DD-RSH-CAM predicts that SeZn (#136) (under biaxial strain of +0.75% in the (100) plane) has a calculated min. direct gap of 2.856 eV. Experimentally, unstrained SeZn (F-43m) has a band gap of 2.8 eV (0 K). DFT-HSE06 predicts that As4Ba3Cu2Mg2 (#164) has a calculated min. direct gap of 1.253 eV and a hole effective mass (harmonic mean over directions) of 0.190 m_0. sX-LDA predicts that GeLi2Se3 (#9) has a calculated min. direct gap of 2.254 eV. HSE06+D3(BJ) gives CTe2 (#64) a calculated min. direct gap of 1.361 eV. r2SCAN+rVV10 gives C22H14N2 (#14) (2 GPa) a calculated min. direct gap of 2.215 eV. vdW-DF-cx predicts that cubic Hf3N4 (under biaxial strain of -3% in the (110) plane) has a calculated min. direct gap of 0.967 eV. When unstrained Hf3N4 (I-43d) is measured, the band gap is 2.05 eV (soft X-ray absorption and emission spectroscopy). DFT-PBEsol predicts that W3MoO12 (Pmm2) (-1% biaxial strain in the (010) plane) has a calculated min. direct gap of 0.329 eV. DFT-HSE06 gives GaIn2N4Y (#38) a calculated min. direct gap of 1.394 eV. TPSSh gives Rb2MgCdF6 (Fm-3m) a calculated min. direct gap of 6.494 eV. DFT-r2SCAN predicts that Fe2SnZr (#225) has a calculated min. direct gap of 0.456 eV. DD-RSH-CAM predicts that C11H17NO3 (P1) has a calculated min. direct gap of 7.888 eV. DFT-PBEsol predicts that As2Ba3OZn (#123) has a calculated min. direct gap of 0.318 eV. GW (G0W0 from r2SCAN) predicts that COS (#160) (0.5 GPa) has a calculated min. direct gap of 8.829 eV. DFT-HSE06 predicts that BeHg3Te5Zn (#6) (under biaxial strain of -2% in the (001) plane) has a calculated min. direct gap of 0.760 eV, an energy relative to the unstrained structure of 6.193 meV per atom and an average in-plane stress (tensile positive) of -1.710 GPa. DD-r2SCANH predicts that Al5GaIn2N8 (#8) has a calculated min. direct gap of 3.911 eV. DD-RSH-CAM predicts that AlHf2NbO8 (#119) (under biaxial strain of -1.6% in the (001) plane) has a calculated min. direct gap of 5.194 eV and a median optical transition energy of 11.39 eV. HSEsol gives O7PbTi3 (#11) (-3% [100] uniaxial strain, lateral dimensions fixed) a calculated min. direct gap of 3.547 eV. AM05 predicts that CdScAlS2Te2 (C2) has a calculated min. direct gap of 1.775 eV. AM05 predicts that AgLi3Sc4Se8 (#164) has a calculated min. direct gap of 0.650 eV. HISS predicts that K2PdSe2 (Cmc21) has a calculated min. direct gap of 2.846 eV. mBEEF predicts that BiS2 (#12) has a calculated min. direct gap of 1.621 eV. DFT-HSE06 gives KLuTe2 (#166) a calculated min. direct gap of 3.074 eV. evGW0@r2SCAN predicts that MgZn3S3Se (Cm) has a calculated min. direct gap of 3.750 eV. rVV10 gives C7H5NO5 (P-1) (+0.75% biaxial strain in the (001) plane) a calculated min. direct gap of 2.360 eV.